compound & symmetry & case & theory & average volume per atom [Å^3/atom] & experiment \\
\hline
FeRhPtAl & Pmmm, orthorhombic & under an applied pressure of 3 GPa & optB88-vdW & 14 & - \\
NaZn2Al2 & I4/mmm & - & DFT-PBEsol & 19 & - \\
Ti2VTa2C5 & R-3m, rhombohedral & +3% equibiaxial strain in (0001) & PET-OMAD-S (machine-learned potential) & 10 & - \\
Hf2CN & C2/m, monoclinic & C2/m ordered phase & DFT-PBE & 12 & - \\
IrNi3Si4 & Pm & +2% biaxial strain in the (100) plane & MACE-MPA-0 (machine-learned potential) & 13 & - \\
NaMgAs & P4/nmm, tetragonal & uniaxial [100] strain of -0.5% & DFT-r2SCAN & 23 & unstrained NaMgAs (P4/nmm): volume 23.18 Å³/atom (diffraction) \\
AgAlSeS & I2_12_12_1, orthorhombic & -3% equibiaxial strain in (001) & DFT-PBE & 23 & - \\
ordered W0.5Mo0.5Se1.5Te0.5 & P3m1, trigonal & uniaxial [1-100] strain of -1.5% & PBE+D3(BJ) & 21 & - \\
PbSn4Se5 & I4/mmm & - & DFT-r2SCAN & 28 & - \\
SnGeSi & C2/m & -0.5% biaxial strain in the (001) plane & SevenNet-l3i5 (machine-learned potential) & 26 & - \\
chalcopyrite zinc germanium arsenide & - & -1% equibiaxial strain in (110) & PET-MAD-S 1.6 (machine-learned potential) & 22 & unstrained ZnGeAs2 (I-42d): volume 22.40 Å³/atom (diffraction) \\
GdZrF7 & P2_1, monoclinic & - & PBE+U & 17 & - \\
face-centered cubic Pm & - & - & optB88-vdW & 33 & - \\
c-boron nitride & - & - & DFT-PBE & 6 & volume 5.91 Å³/atom (diffraction) \\
ordered Hf0.5Zr0.5O2 & P-4m2, tetragonal & +1.2% equibiaxial strain in (001) & MACE-MPA-0+D3(BJ) (machine-learned potential) & 12 & - \\
WCu5 & P6322 & at 12 GPa & DFT-r2SCAN & 12 & - \\
SrPbZr2O6 & I4mm & - & MACE-MPA-0 (machine-learned potential) & 15 & - \\
ordered W0.5Mo0.5SSe & P3m1, trigonal & +1% equibiaxial strain in (0001) & CHGNet 0.3.0+D3(BJ) (machine-learned potential) & 19 & - \\
mercury thiogallate & I-4, tetragonal & under an applied pressure of 2 GPa & DFT-PBEsol & 22 & HgGa2S4 (I-4) at ambient pressure: volume 22.21 Å³/atom (diffraction) \\
ordered LiTa0.5Nb0.5O3 & R3, rhombohedral & -1.2% equibiaxial strain in (0001) & PET-MAD-S 1.6 (machine-learned potential) & 11 & - \\
Sn2GeSiO8 & I-4 & - & SevenNet-l3i5 (machine-learned potential) & 10 & - \\
PbTi2ZrO6 & R32, rhombohedral & - & SevenNet-l3i5 (machine-learned potential) & 12 & - \\
MgAgN & Pnma & +0.8% uniaxial strain along [100] & DFT-PBEsol & 13 & - \\
B2NP & Cm, monoclinic & uniaxial [001] strain of -1.2% & PBE+D3 & 10 & - \\
MnFeCoNi & Pmm2, orthorhombic & -0.8% equibiaxial strain in (001) & DFT-PBEsol & 10 & - \\
CdAlInTe4 & I-4, tetragonal & under an applied pressure of 1 GPa & DFT-PBE & 34 & - \\
strontium nitride chloride & R-3m, rhombohedral & -3% equibiaxial strain in (0001) & PET-MAD-S 1.6 (machine-learned potential) & 22 & unstrained Sr2NCl (R-3m): volume 22.81 Å³/atom (diffraction) \\
TaNb4VN6 & P-6, hexagonal & uniaxial [1-100] strain of +1% & CHGNet 0.3.0 (machine-learned potential) & 11 & - \\
ordered Rb0.5K0.5LaS2 & C2/m, monoclinic & - & DFT-PBE & 30 & - \\
La3YFe4O12 & Im-3m, cubic & - & PET-OMat-S (machine-learned potential) & 12 & - \\
Sr2ZrFeO6 & Fm-3m, cubic & - & PET-OMat-S (machine-learned potential) & 13 & - \\
MgZnAl4O8 & F-43m & +3.6% biaxial strain in the (001) plane & MACE-MPA-0+D3(BJ) (machine-learned potential) & 10 & - \\